DFT results

According to PET-MAD-S 1.6 (machine-learned potential), ordered InTe$_{0.5}$S$_{0.5}$ (Cm, no. 8) has a volume of 30 Å³ per atom. At the SevenNet-0 (machine-learned potential) level, TiMgO$_{3}$ (P4mm, no. 99) shows a lowest optical-branch frequency at the BZ center (negative for an imaginary mode) of 51.00 1/cm. According to DFT (PBEsol), In2Sc5N7 (I-4m2) has a cell length a of 3.476 Å, a unit cell dimension c of 33.79 Å, a mass density of 4.495 g/cc and a mean nearest-neighbor separation of 2.104 Å. According to DFT (PBE), CrLaGe$_{3}$ (P6$_{3}$/mmc, no. 194) (-1.5% isotropic strain within the (11$\bar{2}$0) plane) has a computed band-gap energy of 0.0 eV. As measured, unstrained CrLaGe3 (hexagonal, P63/mmc) has a band gap of 0 eV (metallic, no gap). According to DFT (PBEsol), CdZnNb2Se7 (C2) has an E$_{form}$ of -0.4 eV per atom. According to DFT-LDA, Zr$_{4}$CaSrSn$_{2}$O$_{12}$ (I4/mmm, no. 139) has a volume of 14 Å³ per atom. At the DFT (PBEsol) level, CdZn3S4 (P3m1) shows an E$_{form}$ of -0.7 eV per atom. According to DFT (PBE), La$_{2}$CdP$_{2}$Te (P$\bar{6}$m2, no. 187) has an E$_{form}$ of -1.0 eV per atom.